At the AM05+SOC level, monoclinic RbKS5 (space group Cm, #8) (on the lattice of RbKSe5) shows a calculated band-gap energy of 1.3 eV.

According to HSE06 hybrid DFT, trigonal MgHgZn2Te4 (space group P3m1, #156) has a calculated band-gap energy of 1.4 eV.

At the HSE06 hybrid DFT level, tetragonal TaRu4Al3 (space group P4/mmm, #123) shows a calculated band-gap energy of 0.0 eV.

At the evGW0@r2SCAN level, tetragonal BaPb2SrO4 (space group P4/mmm, #123) shows a calculated band-gap energy of 0.3 eV.

According to GGA-PBEsol, triclinic Ga3Sb3Te4Se2 (space group P-1, #2) (on the lattice of Ga3Bi3Te4Se2) has a calculated band-gap energy of 0.0 eV.

At the HSE06+D3(BJ) level, trigonal SnPtS2Te2 (space group P3m1, #156) shows a calculated band-gap energy of 0.0 eV.

At the HSE06 hybrid DFT level, monoclinic magnesium dicarbide (MgC2) (space group C2/m, #12) shows a calculated band-gap energy of 3.6 eV.

According to CAM-B3LYP, trigonal Cd2SCl2 (space group P-3m1, #164) has a calculated band-gap energy of 5.7 eV.

At the DD-RSH-CAM level, trigonal ScGa4AlP6 (space group P3m1, #156) shows a calculated band-gap energy of 1.8 eV.

According to HSE06 hybrid DFT, tetragonal CaNiAgSi2 (space group I-4m2, #119) (on the lattice of CaNiCuSi2) has a calculated band-gap energy of 0.0 eV.

At the HSEsol level, rhombohedral Na2PtI6 (space group R-3, #148) (+3% uniaxial strain along [11-20]) shows a calculated band-gap energy of 1.6 eV.

In experiments on unstrained TaPt (phase not stated), the band gap is 0 eV (a metal, no gap). At the HSE06 hybrid DFT level, TaPt (space group Pmma) (+1% uniaxial strain along [001]) shows a calculated band-gap energy of 0.0 eV.

As measured, BaSi2 (Pnma) at ambient pressure has a band gap of 1.3 eV. According to HSE06 hybrid DFT, trigonal BaSi2 (space group P-3m1) (at 6 GPa) has a calculated band-gap energy of 0.0 eV.

When Hf3N4 (I-43d) is measured, the band gap is 1.8 eV (at an unstated temperature, by x-ray absorption and emission). According to HSE12s, monoclinic trihafnium tetranitride (Hf3N4) (space group C2/m, #12) has a calculated band-gap energy of 2.0 eV.

According to HSEsol, TiPtSi (space group P-62m) has a calculated band-gap energy of 0.0 eV.

At the HSE06 hybrid DFT level, tetragonal Na2CdPbO4 (space group I-42m, #121) shows a calculated band-gap energy of 2.3 eV.

In experiments on unstrained TiAl3 (phase not stated), the band gap is 0 eV (metallic, no gap). At the LAK level, L12 titanium trialuminide (+0.5% biaxial strain in the (001) plane) shows a calculated band-gap energy of 0.0 eV.

Experimentally, Ba2In2O5 (Ima2) has an optical gap of 2.94 eV (at an unstated temperature, by diffuse reflectance spectroscopy, on a polycrystal). At the HSE06 hybrid DFT level, tetragonal barium indium oxide (Ba2In2O5) (space group I-42m, #121) shows a calculated band-gap energy of 3.0 eV.

As measured, GaP0.2As0.8 (alloy, F-43m) has a band gap of 1.65 eV (300 K, direct, electroreflectance). According to evGW0@PBEsol, tetragonal ordered GaP0.2As0.8 (space group I-4m2, #119) has a calculated band-gap energy of 1.6 eV.

At the HSE06 hybrid DFT level, orthorhombic GaHBr (space group Immm, #71) shows a calculated band-gap energy of 2.8 eV.

At the MVS level, trigonal Cd3SSe2 (space group P3m1, #156) shows a calculated band-gap energy of 1.8 eV.

According to HSE06 hybrid DFT, monoclinic Sn5GeSi3C (space group Cm, #8) has a calculated band-gap energy of 0.0 eV.

As measured, Ca2V2O7 (P-1) has a band gap of 2.67 eV (powder, UV-visible absorption edge). According to DFT-LDA, Ca2V2O7 (space group C2/m) has a calculated band-gap energy of 3.2 eV.

According to HSE06 hybrid DFT, Zr2HfNbSe8 (space group C2/m) has a calculated band-gap energy of 0.0 eV.

At the PBE0+SOC level, orthorhombic ScCuHfS4 (space group Imma, #74) shows a calculated band-gap energy of 1.6 eV.

According to HSEsol+SOC, Ca2PdAgP2 (space group P-6m2) has a calculated band-gap energy of 0.0 eV.

At the GGA-PBEsol level, tetragonal Ta2Ti2GeSi (space group P4mm, #99) (on the lattice of Ta2V2GeSi) shows a calculated band-gap energy of 0.0 eV.

At the r2SCAN meta-GGA level, YLuPdZnO6 (space group R3) shows a calculated band-gap energy of 2.0 eV.

According to HSE06 hybrid DFT, monoclinic ordered Cs2Se0.5S2.5 (space group Cm, #8) (on the lattice of Fr4SeS5) has a calculated band-gap energy of 2.3 eV.

According to HSE06 hybrid DFT, trigonal SnGe2STe2 (space group P3m1, #156) (at 1 GPa) has a calculated band-gap energy of 0.8 eV.

According to HISS, monoclinic TiRu2RhAl2 (space group P2/m, #10) has a calculated band-gap energy of 0.0 eV.

According to DFT-LDA, orthorhombic BaSI (space group Immm, #71) has a calculated band-gap energy of 2.0 eV.